Calculated properties

Y2ZrP3 [I4/mmm, no. 139], -1% biaxial strain parallel to (001)
functional: rev-vdW-DF2
density of states within about 0.2 eV of the Fermi energy: 0.263 states/eV per atom
strain energy: 3.881 meV per atom
avg. in-plane stress (+ = tension): -2.981 GPa

BaPdGa [P-6m2, no. 187]
functional: DFT-HSE06
density of states within about 0.2 eV of the Fermi energy: 0.675 states/eV per atom
mean Fermi velocity ⟨vF⟩: 4.868 10⁵ m/s

WRu2Zn [Fm-3m, no. 225], at 2.5 GPa
functional: WC
density of states within about 0.2 eV of the Fermi energy: 0.155 states/eV per atom
mean Fermi velocity ⟨vF⟩: 5.188 10⁵ m/s

Sc2Ir3Ga [R-3m, no. 166]
functional: DFT (LDA)
density of states within about 0.2 eV of the Fermi energy: 0.640 states/eV per atom

La3ZnIn2 [P4/mmm, no. 123]
functional: DFT (LDA)
density of states within about 0.2 eV of the Fermi energy: 0.827 states/eV per atom

hexagonal FeGe, +1.5% biaxial strain parallel to (10-10)
functional: HISS
density of states within about 0.2 eV of the Fermi energy: 0.256 states/eV per atom
electron spin polarization in an energy window around EF: 11.37 %
maximum spin magnetic moment on a single atom: 2.984 μ_B
strain energy: 4.657 meV per atom
avg. in-plane stress (+ = tension): 3.167 GPa
experimental value: unstrained FeGe (P6/mmm): ordered moment 1.6 μB (single crystal, for Fe, 4.2 K, single-crystal neutron diffraction)

SrMg2Al2 [I4/mmm, no. 139]
functional: DFT-r2SCAN
density of states within about 0.2 eV of the Fermi energy: 0.454 states/eV per atom

B27 TiSi
functional: r2SCAN+rVV10
density of states within about 0.2 eV of the Fermi energy: 0.276 states/eV per atom